DFT results

Within BEEF-vdW, L12 TiRh3 (+1.5% uniaxial deformation along [111]) is found to have a volume per atom of 14.5 Å^3/atom. Experiment gives unstrained TiRh3 (Pm-3m) a volume of 13.96 Å³/atom (diffraction).
ordered Mg0.25Zn0.75S0.5Te0.5 [C2] (+1.6% uniaxial deformation along [100]) was studied in r2SCAN, where its volume per atom equals 24.8 Å^3/atom.
Within HSE06+D3, ZrSnBr8 [P2] is found to have a volume per atom of 34.8 Å^3/atom.
Nb2Al3 [P4/m] was studied in PET-MAD-S 1.6 (machine-learned potential), where its volume per atom equals 16.3 Å^3/atom.